Simulation summary

Measurements on AgCuS (Pmc21) find a volume of 17.58 Å³/atom (13 K, diffraction). According to r2SCAN, AgCuS (silver copper sulfide) (P6<sub>3</sub>/mmc) has a volume of 16.5 Å³ per atom.

According to r2SCAN+U, LiCoAsO4 (Cmcm) has an energy of formation of -1.71 eV per atom.

At the r2SCAN level, Hg3Te2 (P21) shows a density of 8.13 g/cm³, an energy above competing phases of 24 meV/atom and a cohesive energy of 1.32 eV/atom.

When HfOs (Pm-3m) is measured, the volume is 16.99 Å³/atom (diffraction). According to PBE, CsCl-type HfOs has a volume of 17.3 Å³ per atom.

According to r2SCAN, the calcium osmium silicide CaOsSi (P4/nmm) (ISPIN = 1) has an energy of formation of -0.54 eV per atom.

According to r2SCAN, CsCuHgS2 (Cm) has a volume of 26.0 Å³ per atom.

At the PBE level, RbCaSb (P4/nmm) shows a volume of 41.7 Å³ per atom.

At the r2SCAN level, Li2AlBS4 (I-4) shows an energy of formation of -1.18 eV per atom.

At the r2SCAN+U level, the beryllium cobalt fluoride BeCoF<sub>4</sub> (I-4) (remark: the magnetic order is undecided) shows a largest atomic moment of 2.56 μB, a magnetisation of 0.36 T and a lead of parallel spins over the best other order of 0.0 meV per magnetic atom.

At the r2SCAN+rVV10 level, WO<sub>2</sub>F<sub>2</sub> (tungsten difluoride dioxide) (R3m) shows an energy of formation of -2.58 eV per atom.

At the r2SCAN+U level, the lithium vanadium oxide LiV<sub>2</sub>O<sub>4</sub> (Cm) shows an energy of formation of -2.49 eV per atom.

According to r2SCAN, the tungsten rhenium boride W<sub>2</sub>ReB (Pnma) has an energy of formation of -0.15 eV per atom.